First-principles data

Calculations on cubic NbO (niobium oxide) (space group Pm-3m) (at 10 GPa) with BEEF-vdW yield a volume of 12.3 Å3/atom. In the lab, NbO (Pm-3m) at ambient pressure shows a volume of 12.44 Å³/atom (diffraction).
With MACE-MPA-0 (machine-learned potential), we obtain for orthorhombic Nb2NiSi2 (niobium nickel silicide) (space group Immm) a frequency of the lowest Γ-point optical mode (negative values denote imaginary frequencies) of 110.5 cm^-1.
With vdW-DF2, we obtain for MgHgSn2As3P (space group P1) (+2.25% biaxial strain in the (001) plane) a strain energy Es of 4.829 meV per atom and a mean in-plane normal stress in the tension-positive convention of 1.109 GPa.
With HSE06, we obtain for rhombohedral Zr2V3Ir intermetallic (space group R-3m) a calculated band gap of 0.00 eV.
Calculations on tetragonal Al2BP3 (space group I-4m2) (+4.5% shear strain between [110] and [001]) with DD-RSH-CAM yield a calculated band gap of 1.52 eV.
Calculations on Ca2Mg2AsSe2Cl (space group Imm2) with PBEsol yield a calculated minimum direct band gap of 1.731 eV.
With rVV10, we obtain for monoclinic VCdBr4 (vanadium cadmium bromide) (space group C2/m) an average electron effective mass of 0.31 m_0.
Calculations on Cu5SbTe2 (space group I4/mmm) (on the lattice of Ni5SbTe2) with HSE06 yield a calculated band gap of 0.00 eV.